{"formula": "ZrSnS4", "sg": "Pmn2_1", "xc": "r2SCAN+rVV10", "average volume per atom [A^3/atom]": 23.3}
{"formula": "Ca3Ag3Al", "sg": "C2/m", "xc": "r²SCAN", "average volume per atom [A^3/atom]": 25.3}
{"formula": "Pd2In3", "sg": "P-3m1", "xc": "r²SCAN", "average volume per atom [A^3/atom]": 20.0}
{"formula": "CdZn4Se5", "sg": "I-4m2", "xc": "r²SCAN", "average volume per atom [A^3/atom]": 23.9}
{"formula": "SO3", "sg": "P2_1/c", "xc": "r2SCAN+rVV10", "average volume per atom [A^3/atom]": 12.7, "observed": "volume 13.78 Å³/atom (diffraction)"}
{"formula": "Cd0.875Ag0.125S", "sg": "P63mc", "case": "random alloy", "xc": "r2SCAN+rVV10", "average volume per atom [A^3/atom]": 24.7}
{"formula": "TlCu2TeCl8", "sg": "P-1", "xc": "r2SCAN+rVV10", "average volume per atom [A^3/atom]": 24.9}
{"formula": "Ba2Cu2Si", "sg": "R-3m", "xc": "r2SCAN+rVV10", "average volume per atom [A^3/atom]": 28.4}
{"formula": "B0.031Ga0.969N", "sg": "F-43m", "case": "random-alloy phase", "xc": "r²SCAN", "average volume per atom [A^3/atom]": 11.2}
{"formula": "Ti0.5V3.5O7", "sg": "P1", "case": "random alloy", "xc": "r2SCAN+U", "average volume per atom [A^3/atom]": 10.2}
{"formula": "ZrZnV", "sg": "Fd-3m", "case": "random-alloy phase", "xc": "r²SCAN", "average volume per atom [A^3/atom]": 16.9}
{"formula": "Na2Pd(OH)6", "sg": "P-3", "xc": "r2SCAN+rVV10", "average volume per atom [A^3/atom]": 8.6}
{"formula": "Sr0.625Ba0.375Gd2O4", "sg": "Pnma", "case": "random alloy", "xc": "r²SCAN", "average volume per atom [A^3/atom]": 15.5}
{"formula": "YAl0.625Ti0.375O3", "sg": "Pnma", "case": "random-alloy phase", "xc": "r2SCAN+U", "average volume per atom [A^3/atom]": 10.8}
{"formula": "ordered GeTe0.8S0.2", "sg": "Imm2", "xc": "r2SCAN+rVV10", "average volume per atom [A^3/atom]": 25.8}
{"formula": "Ni2Si0.125Ge0.875O4", "sg": "Fd-3m", "case": "random-alloy phase", "xc": "r2SCAN+U", "average volume per atom [A^3/atom]": 9.9}